First-principles data

We ran DFT (LDA) on Ni2Si2Ta in I4/mmm (remark: doubtful: it includes the strain energy of another functional's geometry) and found that its formation energy is -0.57 eV/atom.
When Ir4Rh4Zn4Al3Ga in P-42m is calculated with DFT-PBEsol, the theoretical band gap is 0.00 eV.
When C4H6Cl10Si4 in P-1 is calculated with DD-RSH-CAM, the theoretical band gap is 8.63 eV.
When HfPtS3Te in P3m1 (+4.5% uniaxial strain along [0001], other dimensions held) is calculated with MN15-L, the electron effective mass is 0.70 m_e.
We ran HSEsol on GeAs4S7 in P-3m1 (on the lattice of GeSb4S7) and found that its theoretical smallest direct gap is 1.037 eV.
We ran PET-OMat-S (machine-learned potential) on C2Fe2Y in I4/mmm and found that its formation energy is -0.28 eV/atom.
When C21H12OTe2 in P2/c is calculated with rVV10 (remark: doubtful: the cells may differ in a second way, such as a distortion that only some of them made, so their differences needn't come from the stated change), the lowest optical phonon at the zone centre (negative if imaginary) is 20.59 cm⁻¹.
We ran DFT-HSE06 on Mn4NiTa5 in P4/mmm and found that its volume is 14.2 Å³/atom.
We ran HISS on Zn2HfSiO6 in R3 and found that its bulk modulus is 239 GPa.
When AuBiNiSbSr in P4/nmm is calculated with DFT-PBEsol (remark: doubtful: two programs disagree under PBEsol), the refractive index at 589 nm is 2.611.
We ran DFT-r2SCAN on Ni4Pd5 in Immm (NM calculation) and found that its lattice constant a is 2.730 Å, its lattice constant b is 8.197 Å, its lattice constant c is 10.50 Å, its density is 10.84 g/cm³ and its mean distance to the nearest neighbour is 2.544 Å.
We ran r²SCAN+rVV10 on Sc6SiTe4S in C2/m and found that its volume is 23.3 Å³/atom.
We ran WC on CdPb2S4Sn in P4/mmm (remark: doubtful: it includes the strain energy of another functional's geometry) and found that its energy relative to the P4mm order is 7.958 meV/atom.
When Br2CrFGa in P4/mmm (alternating spin-up and spin-down (001) planes) is calculated with DFT-PBEsol, the lattice constant a is 5.247 Å, the lattice constant c is 3.877 Å, the density is 4.675 g/cm³ and the mean distance to the nearest neighbour is 2.477 Å.
We ran N12 on BrHPbSe in P6_3mc and found that its volume is 29.0 Å³/atom.
We ran MACE-MPA-0 (machine-learned potential) on ordered CuGe0.5Sn1.5O3 in Cm and found that its lowest optical phonon at the zone centre (negative if imaginary) is 63.12 cm⁻¹.
In experiments on N2 (Pa-3), the optical gap is 8.5 eV (film, 6 K, VUV absorption). When N in Cmcm (pressure: 4.5 GPa) is calculated with PBEsol+D3(BJ), the theoretical band gap is 6.21 eV.
We ran DFT-r2SCAN on β-Cl3NY2 (under uniaxial strain of -1.2% in the [010] direction) and found that its hole mass (harmonic mean over directions) is 2.582 m_e, its energy relative to the unstrained cell is 0.995 meV/atom and its uniaxial stress, positive in tension is -1.103 GPa.
We ran DFT (LDA) on chalcopyrite-type CuN2P and found that its volume is 9.3 Å³/atom.
When CoCu3Ni4 in P2/m (+2% (001) biaxial strain) is calculated with PBEsol+SOC, the density of states within about 0.2 eV of the Fermi level is 1.165 states/eV per atom, the largest spin moment on one atom is 1.713 μB and the largest orbital moment on one atom, in size is 0.093 μB.
We ran DFT-r2SCAN on InScSe2 in R-3m and found that its lowest optical phonon at the zone centre (negative if imaginary) is 43.28 cm⁻¹.
When ordered Ge0.25Sn0.75Te0.25Se0.75 in Immm is calculated with DFT-r2SCAN, the density is 5.933 g/cm³, the mean distance to the nearest neighbour is 2.864 Å, the lattice constant a is 8.535 Å, the lattice constant b is 8.602 Å and the lattice constant c is 12.10 Å.
We ran N12 on Cd4Mg2SeTe5 in Cm and found that its electron effective mass is 0.10 m_e.
When Ba2GeO6Ti in P4/mmm (using the Ba2ZrGeO6 cell parameters) is calculated with DFT-HSE06, the theoretical smallest direct gap is 3.366 eV and the median energy of the optical transitions is 9.130 eV.
We ran DFT-r2SCAN on WAg in Pm-3m (at 6 GPa) and found that its lattice constant a is 3.170 Å, its density is 15.20 g/cm³, its mean distance to the nearest neighbour is 2.746 Å, its shortest distance from W to its first shell of neighbours is 2.746 Å, its longest distance from W to its first shell of neighbours is 2.746 Å and its change in volume is -2.553 %.
When Mo3Pt5 in Cmmm is calculated with r²SCAN+D3(BJ), the formation energy is -0.22 eV/atom.
When AgLa2Pt2 in Cmmm is calculated with MACE-MPA-0 (machine-learned potential), the formation energy is -0.94 eV/atom.
When HfO8W3 in C222 is calculated with WC, the density of states within about 0.4 eV of the Fermi level is 0.297 states/eV per atom.
Experiment gives unstrained Mo3Se4 (Chevrel phase, R-3) a band gap of 0 eV (a metal, no gap). We ran PBEsol+DMFT on Mo3Se4 in R-3m (using the Bi3Se4 cell parameters) and found that its theoretical band gap is 0.00 eV.
We ran DFT-r2SCAN on Bi2Ta3VZr3 in P-62m and found that its theoretical band gap is 0.00 eV.
When CrW3C2N2 in P3m1 is calculated with DFT (LDA), the density of states within about 0.2 eV of the Fermi level is 0.344 states/eV per atom.
We ran DFT-HSE06 on Cl2HgSSb2Se in Cm (+1% (100) biaxial strain) and found that its longest distance from Hg to its first shell of neighbours is 3.961 Å.